Simulation summary

Experimentally, Cu2ZnSnSe4 (I-42m) has a = 5.688, c = 11.401 Å (powder XRD). When stannite-type Cu2ZnSnSe4 is calculated with revPBE+D3, the lattice parameter a is 5.645 Å and the unit-cell parameter c is 11.315 Å.
When rhombohedral In(OH)3 (R-3) is calculated with BEEF-vdW, the lattice parameter a is 11.582 Å and the unit-cell parameter c is 7.007 Å.
In the lab, Sr(N3)2 (Fddd) shows a = 6.12, b = 11.546, c = 11.826 Å (single crystal, single-crystal X-ray diffraction, on the paper's own axes). When orthorhombic Sr(N3)2 (Fddd) is calculated with r2SCANh, the lattice parameter a is 6.094 Å, the b-axis lattice constant is 11.568 Å and the unit-cell parameter c is 11.812 Å.
When tetragonal ZnTa2O6 (P42/mnm) is calculated with r2SCAN+rVV10, the lattice parameter a is 4.724 Å and the unit-cell parameter c is 9.177 Å.
Experimentally, CsLu7Se11 (Cmce) has a = 15.849, b = 13.858, c = 19.509 Å (293 K, diffraction, on the paper's own axes). When orthorhombic CsLu7Se11 (Cmce) is calculated with r2SCAN meta-GGA, the lattice parameter a is 15.968 Å, the b-axis lattice constant is 13.916 Å and the unit-cell parameter c is 19.604 Å.
Experiment gives TiCoSn (F-43m) a = 5.997 Å (diffraction). When TiCoSn (F-43m) is calculated with BEEF-vdW, the lattice parameter a is 5.975 Å.
Experiment gives K3B6O10Br (R3m) a = 10.125, c = 8.869 Å (296 K, diffraction). When rhombohedral K3B6O10Br (R3m) is calculated with B3LYP, the lattice parameter a is 10.166 Å and the unit-cell parameter c is 9.073 Å.
When In2O3 (Ia-3) is measured, a = 10.117 Å (C-rare earth, 298 K). When cubic In2O3 is calculated with MS2, the lattice parameter a is 10.161 Å.
Measurements on CsGeI3 (R3m) find a = 8.358, c = 10.61 Å (293 K, diffraction). We ran DFT (PBEsol) on CsGeI3 (R3m) and found that its lattice parameter a is 8.262 Å and its unit-cell parameter c is 10.343 Å.
As measured, Cd4P2I3 (Pbca) has a = 12.654, b = 12.89, c = 12.725 Å (diffraction, on the paper's own axes). We ran B3LYP on orthorhombic Cd4P2I3 (Pbca) and found that its lattice parameter a is 12.992 Å, its b-axis lattice constant is 13.358 Å and its unit-cell parameter c is 13.123 Å.
When CrF3 (R-3c) is measured, a = 4.98, c = 13.22 Å (trigonal). When rhombohedral CrF3 (R-3c) is calculated with HSEsol, the lattice parameter a is 5.009 Å and the unit-cell parameter c is 13.096 Å.
In experiments on TlPbI3 (Cmcm), a = 4.622, b = 14.871, c = 11.814 Å (295 K, powder X-ray diffraction, on the paper's own axes). When TlPbI3 (Cmcm) is calculated with revPBE+D3 (remark: D3 may have made this false), the lattice parameter a is 4.656 Å, the b-axis lattice constant is 14.986 Å and the unit-cell parameter c is 12.130 Å.